Compound & Space group & System & experimental value & Functional & Mean atomic volume [Å^3/atom] \\
\hline
α-germanium telluride & - & pressure: 1 GPa & GeTe (Fm-3m) at ambient pressure: volume = 27.16 Å³/atom (diffraction) & mBEEF & 25.9 \\
YAgGa & P-6m2 & - & - & PET-OMAD-S (machine-learned potential) & 20.4 \\
RuIr7 & Fm-3m & - & - & r2SCAN & 14.1 \\
Al6NP5 & P3m1 & - & - & PBEsol & 18.7 \\
Mg3Zn3S2Te4 & P1 & - & - & HSE06 & 27.6 \\
V3RuN & Pm-3m & - & - & r2SCAN & 11.8 \\
cinnabar-type CdTe & P3121 & +0.5% uniaxial strain along [1-100] & unstrained CdTe (F-43m): volume = 34.01 Å³/atom (diffraction) & LDA & 28.1 \\
HfTaSi & P4/nmm & - & - & HSE06 & 17.8 \\
hexagonal close-packed rhodium metal & - & pressure: 8 GPa & Rh (Fm-3m) at ambient pressure: volume = 13.75 Å³/atom (diffraction) & MEAM (force field) & 13.4 \\
InHCl & I4/mmm & at 2 GPa & - & PET-OMAD-S (machine-learned potential) & 20.2 \\
Pb3SnS2Se2 & R-3m & - & - & HSE06 & 27.4 \\
ordered Ca2SnSe0.5S3.5 & Pm & - & - & r2SCANh & 23.2 \\
ordered Zr0.5Ti0.5S2 & P2/m & - & - & r2SCAN+rVV10 & 21.1 \\
CaLaPd6Au4 & Immm & - & - & PBEsol & 18.7 \\
tungsten oxytribromide & C2/m & - & - & vdW-DF-cx & 24.5 \\
tungsten & Cccm & - & W (Im-3m): volume = 15.85 Å³/atom (diffraction) & GFN1-xTB (tight binding) & 17.4 \\
Au2GaAlO4 & Pmma & - & - & PBEsol & 11.5 \\
ordered In0.25Ga0.75Sb0.75As0.25 & Pmm2 & - & - & HSE06 & 28.7 \\
InS & R-3m & -1% biaxial strain in the (0001) plane & unstrained InS (Pnnm): volume = 23.29 Å³/atom (diffraction) & r2SCAN+D3(BJ) & 26.1 \\
NbAl3 & Pm-3m & - & - & HSE06 & 15.7 \\
chalcopyrite cadmium germanium phosphide & I-42d & - & volume = 22.15 Å³/atom (diffraction) & PBEsol & 22.1 \\
Hf4RuAlC2 & P-6m2 & - & - & vdW-DF3-opt2 & 15.6 \\
Al4BAs3Sb2 & R3m & pressure: 2 GPa & - & PET-OMat-S (machine-learned potential) & 23.5 \\
CoCuAl2 & Fm-3m & - & - & PBEsol & 12.0 \\
K6O2S & P-31m & - & - & LDA & 28.1 \\
c-boron nitride & - & +2.4% [001] uniaxial strain & unstrained BN (F-43m): volume = 5.91 Å³/atom (diffraction) & optB88-vdW & 6.0 \\
Pt4Sb & I4/m & - & - & PBEsol & 16.2 \\
berndtite (tin disulfide) & P-3m1 & - & - & rVV10 & 23.6 \\
ordered Ga0.75Al0.25As & Pmm2 & - & - & PBEsol & 22.7 \\
ordered CdS0.2Te0.8 & I-4 & - & - & r2SCAN+rVV10 & 32.4 \\
Ti3Si2 & P4/mbm & - & - & BEEF-vdW & 15.2 \\
LaSc2InN & P4/mmm & - & - & HISS & 21.0 \\